formula, space group, system, expt., theory, remark, calculated band gap E_g [eV]
ordered Hg₀.₄Zn₀.₆Te, I-4m2, -, -, GGA-PBEsol, -, 0.18
Lu₆TeO₁₂, R-3, fixed Bi₆TeO₁₂ cell, -, DD-RSH-CAM, -, 5.14
Mo5Pt3Ni2, Cm, at 10 GPa, -, HSE06, -, 0.00
Cs₂PbTe₂, Ibam, "+2.4% equibiaxial strain in (001), other strain components zero", -, B1WC, -, 2.28
Ti2Nb2MoNi, P4mm, -3% biaxial strain in the (110) plane, -, HSE06, -, 0.00
Ga₃AlPSb₃, R3m, under biaxial strain of -0.5% in the (0001) plane, -, r²SCAN, -, 0.00
Al₂B₄As₃PSb₂, Cm, +3% uniaxial strain parallel to [010], -, r2SCANh+SOC, -, 0.93
TiAl₂, P6₄22, -, -, r²SCAN, -, 0.00
ordered MgSe₀.₅Te₀.₅, P-4m2, -, -, HSE06@PBE, -, 2.76
MnAl₂TiO₆, R3, -, -, HISS, not the ground state, 4.27
α-O, C2/m, -, -, HISS, -, 5.54
Ni3Pt4Cu, P4/mmm, -, -, LDA, -, 0.00
BaMg₂Au₂, I4/mmm, +1.5% uniaxial strain parallel to [001], -, LDA, -, 0.00
Heusler TiRu₂Si, -, +1% axial strain along [110] at fixed cross-section, unstrained TiRu2Si (Fm-3m): band gap 0.24 eV (polycrystal), HSE06, -, 0.73
In2Ga2Te3Se3, Cm, -, -, GW (G0W0@r2SCAN), -, 1.16
V₂CoNi₃, P4/mmm, -, -, LDA, -, 0.00
GeAs₂O₇, P6₃/m, -, -, DD-r2SCANH, -, 6.59
α-Sr₂VO₄, I4/mmm, -, "Sr2VO4 (I4/mmm): band gap 0.2 eV (film, optical conductivity)", HSE06, -, 0.00
Ba₃La₃InO₉, R3, -, -, r²SCAN, -, 3.20
Ge₄Sn₂S₃Te₃, P3m1, -, -, HSE06, -, 0.23
Ta₃NbRu₃Co, Amm2, -, -, GGA-PBEsol, -, 0.00
Pd₂NiGe₄, R-3m, fixed Pd₂NiSn₄ cell, -, GGA-PBEsol, -, 0.00
Sn2TeS6, P-31m, -, -, r2SCAN+D3(BJ), -, 0.97
C6H12N2PdS4, P-1, at 6 GPa, -, DD-r2SCANH, -, 3.76
ordered Al₀.₅Ga₀.₅N, P3m1, under 3 GPa, -, LDA, -, 3.13
V₂Mn₃CoSn₂, R3m, -, -, HSE12s, doubtful, 1.01
ZrSnS₂Te₂, P-3m1, -, -, HSEsol, -, 0.00
Ba2AuN, Cmcm, -, -, vdW-DF-cx, -, 0.00
In₂GaAs₃, C2/m, "+2% equibiaxial strain in (001), other strain components zero", -, TASK, -, 0.00
Ca₂LiAuIn₄, Amm2, -, -, HSEsol+SOC, -, 0.00
In₂ZrBr₂I₄, C2/m, -, -, OFR2, -, 1.77
MgBeMn₂Te₄, Cm, +4.5% uniaxial strain parallel to [010], -, r2SCAN50, -, 4.81